gamma-CuI (F-43m) | r²SCAN+rVV10 | length of lattice vector a 5.981 Å [experimental value: a = 6.06 Å (zincblende)]
Be (P63/mmc) | RPBE (remark: the same as without the splitting, since it has no polar mode) | highest Γ-point phonon frequency including LO-TO splitting 678 cm^-1
α-vanadia | revPBE+D3 | V/N 13.0 Å^3/atom [experimental value: volume = 12.91 Å³/atom (diffraction)]
Cs5P5Se12 (P-4, tetragonal) | r²SCAN0 | enthalpy of formation -0.78 eV/atom